First-principles data

Calculations on CdZn$_3$Te$_4$ (#156) (ε$_{biax}$ = +2.4% in the (0001) plane) with DFT (PBEsol) (remark: doubtful) yield a static k value of 12.0.

Measurements on unstrained SnO2 (cassiterite, P42/mnm) find a static permittivity of 14 (natural mineral, dielectric-liquid separation method). With DFT (PBEsol), we obtain for anatase-type tin dioxide (-3% axial strain in the [110] direction) a static k value of 9.5.

With DFT (PBEsol), we obtain for rutile-type CaBr2 (P42/mnm) (+2% uniaxial strain along [110]) a static k value of 7.8.

With DFT (PBE), we obtain for antiperovskite Na$_3$OI (+2.4% biaxial (001) strain at constant perpendicular cell length) a static k value of 9.2.

When ZrO2 (P42/nmc) is measured, the static permittivity is 26 (tetragonal, ceramic, 298 K, at 100 kHz). Calculations on ZrO2 (P42/nmc) with DFT (PBEsol) (remark: doubtful: two programs disagree under PBEsol) yield a static k value of 51.7.

As measured, unstrained AlSb (F-43m) has a static permittivity of 12.04. Calculations on wurtzite aluminum antimonide (+2.4% biaxial (11-20) strain at constant perpendicular cell length) with DFT (PBE) (remark: doubtful) yield a static k value of 14.0.

Calculations on 3R-CuLaO$_2$ with DFT (PBEsol) yield a static k value of 12.4.

Calculations on WMoS$_3$Se (#156) (-3% axial strain in the [0001] direction) with PBE+D3(BJ) (remark: doubtful) yield a static k value of 13.7.